First-principles data

When Al3P2As [P3m1, #156] (under biaxial strain of +2.4% in the (0001) plane) is calculated with GFN1-xTB (tight binding), the volume is 22.2 Å3/atom.

We ran DFT (LDA) on Al2Nb3ZrC2 [P3m1, #156] (3 GPa) and found that its volume is 14.5 Å3/atom.

We ran DFT-PBEsol on NiAs-type titanium monosulphide and found that its volume is 14.3 Å3/atom. In the lab, it shows a volume of 15.18 Å³/atom (diffraction).

When CuS (copper(II) sulphide) [P4_2/mmc, #131] (under biaxial strain of +2% in the (001) plane) is calculated with DFT-PBEsol, the volume is 17.8 Å3/atom. As measured, unstrained CuS (P63/mmc) has a volume of 17.04 Å³/atom (diffraction).

When 3R β-indium sesquiselenide is calculated with PBE+D3(BJ), the volume is 24.9 Å3/atom. Experimentally, it has a volume of 27.85 Å³/atom (diffraction).

We ran PET-OMat-S (machine-learned potential) on VAlSe4 [I-4, #82] and found that its volume is 27.9 Å3/atom.

When Co3Fe2Mn [Pmmm, #47] is calculated with MEAM (force field), the volume is 11.5 Å3/atom.

When Sb2S3 [C2/m] (-1.5% biaxial strain in the (001) plane) is calculated with r2SCAN+D3(BJ), the volume is 25.3 Å3/atom. Measurements on unstrained Sb2S3 (Pnma) find a volume of 24.37 Å³/atom (diffraction).

We ran DFT-PBE on Pb5STe4 [I4/mmm, #139] (2 GPa) and found that its volume is 32.4 Å3/atom.

When GaInN2 [I-42d, #122] is calculated with DFT (LDA), the volume is 13.1 Å3/atom.

When Ba3ZrHf2O9 [P4/mmm] (+1.5% uniaxial strain along [001]) is calculated with PET-MAD-S 1.6+D3(BJ) (machine-learned potential), the volume is 14.7 Å3/atom.

We ran DFT-PBEsol on GaInY2O6 [R3, #146] (16 GPa) and found that its volume is 11.6 Å3/atom.